Calculations on Zn2MgSi3N6 in Cm with HSE06@PBE yield a calculated energy band gap of 2.46 eV.
Calculations on Mg2Zn2SeTe3 in Pm with r2SCAN+D3(BJ) yield a calculated energy band gap of 1.33 eV.
Calculations on ZrHfSi2O8 in I-4 with DFT-LDA yield a calculated energy band gap of 4.10 eV.
Calculations on AlGaO3 in R-3 with HSE06@PBE yield a calculated energy band gap of 5.88 eV. In the lab, AlGaO3 (alloy, R-3c) shows a band gap of 6.45 eV (film, XPS energy-loss onset).
Calculations on the (11-20) face of Mo3CrC2N2 in P-6m2 (film 4.2 angstroms in thickness) with r²SCAN (remark: doubtful) yield a calculated energy band gap of 0.00 eV.
Calculations on NbTaNa2O6 in Amm2 with HSE yield a calculated energy band gap of 5.21 eV.
Calculations on Hg2SeS in P-4m2 with PBEsol0 yield a calculated energy band gap of 0.85 eV.
With HSE06@PBE, we obtain for GaAl2Li3O6 in P31m a calculated energy band gap of 3.04 eV.
Calculations on the (001) face of sanmartinite (zinc tungstate) (film 5.0 angstroms in thickness) with GGA-PBE yield a calculated energy band gap of 3.84 eV.
With GGA-PBE, we obtain for the (0001) face of InScO3 in R-3 (film 4.8 angstroms in thickness) a calculated energy band gap of 2.10 eV.
Calculations on ZnMgRb2H6 in Fm-3m with GW (G0W0@PBE) yield a calculated energy band gap of 1.84 eV.
With GGA-PBE, we obtain for ordered Hf0.5Zr0.5S2 in C2/m a calculated energy band gap of 0.72 eV.
With HSE03, we obtain for the (10-10) face of LiAgCl2 in R-3m (film 8.6 angstroms in thickness) a calculated energy band gap of 3.08 eV.
With GGA-PBE, we obtain for the (11-20) face of Al2YInN4 in P3m1 (film 5.1 angstroms in thickness) a calculated energy band gap of 0.78 eV.
Calculations on the (010) face of orthorhombic LISe (film 8.6 angstroms in thickness) with PBE0@PBE yield a calculated energy band gap of 3.43 eV. In the lab, bulk LiInSe2 (Pna21) shows a band gap of 2.83 eV (298 K).
Calculations on Cs2Ge2Cl3Br3 in Cm with revTPSS yield a calculated energy band gap of 0.34 eV.